Computed values

CaCoLaNbO₆ in P2₁, no. 4 | r2SCAN meta-GGA | shear modulus 65 GPa | Young's modulus 171 GPa
B₂CoNb₂ in P4/mbm, no. 127 | r2SCAN meta-GGA | shear modulus 174 GPa | Young's modulus 425 GPa
O₂₄Ti₁₅V in P1, no. 1 | r2SCAN+U | shear modulus 74 GPa | Young's modulus 198 GPa
MgSe₄Y₂ in Fd-3m, no. 227 | r2SCAN meta-GGA | shear modulus 21 GPa | Young's modulus 57 GPa
C₅Ta₂Ti₃ in C2/m, no. 12 | r2SCAN meta-GGA | shear modulus 222 GPa | Young's modulus 530 GPa
Al₃LaPd in I4mm, no. 107 | r2SCAN meta-GGA | shear modulus 47 GPa | Young's modulus 119 GPa
Cu₈Rh in I4/mmm, no. 139 | r2SCAN meta-GGA | shear modulus 56 GPa | Young's modulus 151 GPa
LiMoN₂ in R3m, no. 160 | r2SCAN meta-GGA | shear modulus 80 GPa | Young's modulus 208 GPa
Fe₄Ni₅ in I4/mmm, no. 139 | r2SCAN meta-GGA | shear modulus 85 GPa | Young's modulus 224 GPa
Li₂MgN₂Zn in R3m, no. 160 | r2SCAN meta-GGA | shear modulus 91 GPa | Young's modulus 217 GPa
C15 Mo₂Zr | r2SCAN meta-GGA | shear modulus 61 GPa | Young's modulus 166 GPa; vs lab value: shear modulus 66.1 GPa (C15 Laves, polycrystal, corrected for porosity, sample contains 5% Mo, pulse-echo ultrasound)
Bi₅Ir₂O₁₂ in C2/m, no. 12 | r2SCAN meta-GGA | shear modulus 48 GPa | Young's modulus 128 GPa
monoclinic copper(II) oxide in C2/c, no. 15 | r2SCAN+U | shear modulus 29 GPa | Young's modulus 80 GPa; vs lab value: shear modulus 47 GPa (polycrystal, measured elastic data extrapolated to full density), Young's modulus 125 GPa (polycrystal, measured elastic data extrapolated to full density)
Ni₆PbY₁₂ in Im-3, no. 204 | r2SCAN meta-GGA | shear modulus 29 GPa | Young's modulus 74 GPa
Hg4CdTe5 in P3m1 | r2SCAN+rVV10 | shear modulus 13 GPa | Young's modulus 35 GPa; vs lab value: Hg0.8Cd0.2Te (alloy, F-43m): Young's modulus 48.1 GPa (single crystal, (111) face, Bridgman-grown)
AlIn₂P₃ in I-4m2, no. 119 | r2SCAN meta-GGA | shear modulus 39 GPa | Young's modulus 100 GPa